Cu2MgSe2 in R-3m, No. 166, (11-20) face, 3.9 Å film by DFT-PBEsol => electron affinity 3.53 eV
ZnHgSeTe in P3m1, No. 156, (11-20) face, 10.7 Å film by HISS => electron affinity 4.08 eV
CsHSe, thin film exposing the (100) face, about 10 Å thick (on the ordered crystal's own axes), with Rb for the outermost Cs by DFT-PBEsol => electron affinity 1.73 eV
BaMgBiH in P3m1, (11-20) surface, 12.0 Å film by hybrid DFT (HSE06) => electron affinity 2.69 eV
Ga2InP3 in C2, No. 5, (100) face, 11.8 Å film by hybrid DFT (HSE06) => electron affinity 3.74 eV
Na2CrO4 in I-42m, (100) surface, 11.0 Å film by optPBE-vdW => electron affinity 3.98 eV
VSe2 (vanadium diselenide) in P-6m2, No. 187, free-standing 2D crystal, 1 layer by r²SCAN+SOC => electron affinity 5.23 eV
SnZrHf2S8 in C2/m, No. 12, free-standing 2D crystal, 1 layer by BEEF-vdW => electron affinity 5.76 eV
CdCu2SiS2Te2 in Fmm2, No. 42, (110) face, 5.8 Å film by DFT-PBEsol => electron affinity 4.93 eV
HgScRbBr6 in P312, No. 149, (11-20) face, 3.5 Å film by hybrid DFT (HSE06) => electron affinity 3.27 eV
ZnBeS2, thin film exposing the (11-20) face, about 7 Å thick ({110} on the underlying cubic axes), with Se for the outermost S by HSE03 => electron affinity 2.89 eV
CsO3 in P21/c, (100) surface, 11.6 Å film by DFT (r2SCAN) => electron affinity 3.60 eV
Zn4CdS2Te3 in Cm, No. 8, (010) face, 6.2 Å film by hybrid DFT (HSE06) => electron affinity 3.27 eV
Na5Cl4Br in C2/m, No. 12, (010) face, 8.0 Å film by hybrid DFT (HSE06) => electron affinity 1.73 eV
ZnHg3CdTe5 in Imm2, No. 44, (100) face, 9.1 Å film by HLE16 => electron affinity 5.16 eV
NaC (sodium carbide) in Immm, No. 71, (010) face, 8.1 Å film by DFT (LDA) => electron affinity 2.26 eV
ZnSe (zinc selenide) in R3m, No. 160, (11-20) face, 8.0 Å film by DFT (r2SCAN) => electron affinity 3.47 eV [measured: ZnSe (F-43m): electron affinity 4.06 eV]
ScInS2, (11-20) film, about 7 Å thick (on the ordered crystal's own axes), with Se for the outermost S by DFT (r2SCAN) => electron affinity 3.61 eV
PtHfSe3Te in C2/m, No. 12, free-standing 2D crystal, 1 layer by HSE06+D3(BJ) (remark: doubtful) => electron affinity 4.65 eV
BiLi2RbCl6 in R-3, No. 148, (11-20) face, 9.9 Å film by DFT (r2SCAN) => electron affinity 3.55 eV
HgTlCl3 in Pnma, No. 62, (010) face, 8.6 Å film by MS1 => electron affinity 3.63 eV
ZrSe2 (zirconium diselenide) in R-3m, No. 166, free-standing 2D crystal, 3 layers by r²SCAN+D3(BJ) => electron affinity 5.29 eV [measured: ZrSe2 (P-3m1): electron affinity 5.02 eV ((001) face, photoemission threshold minus known band gap)]
AlInBP3 in P3m1, No. 156, (11-20) face, 5.6 Å film by r²SCAN+D4 => electron affinity 4.29 eV
NbLa2LiO6 in P2_1/c, No. 14, (010) face, 8.6 Å film by DFT-PBEsol => electron affinity 2.30 eV
ZnHgMg2S4 in P3m1, No. 156, (11-20) face, 6.0 Å film by PBEsol+D3(BJ) => electron affinity 3.48 eV
RuI3 (ruthenium(III) iodide) in P-31m, No. 162, free-standing 2D crystal, 1 layer by rVV10 => electron affinity 5.29 eV
GaInB2As4 in P1, No. 1, (010) face, 9.2 Å film by hybrid DFT (HSE06) => electron affinity 4.26 eV
HgCd3S2Se2 in R3m, No. 160, (11-20) face, 8.4 Å film by DFT-PBEsol => electron affinity 4.50 eV
AlVO3 in P2_1/m, No. 11, (100) face, 4.9 Å film by r²SCAN+D3(BJ) (remark: not the ground state) => electron affinity 3.99 eV
Tl5Br4I in C2/m, No. 12, (100) face, 13.5 Å film by DFT (r2SCAN) => electron affinity 2.86 eV
TiZrI4, neutral Ti on the Zr site (Ti_{Zr}) in a sheet, 36-atom cell by DFT-PBEsol => electron affinity 3.84 eV
Cu2ZrF8 in I422, (101) surface, 4.7 Å film by DFT-PBEsol => electron affinity 6.57 eV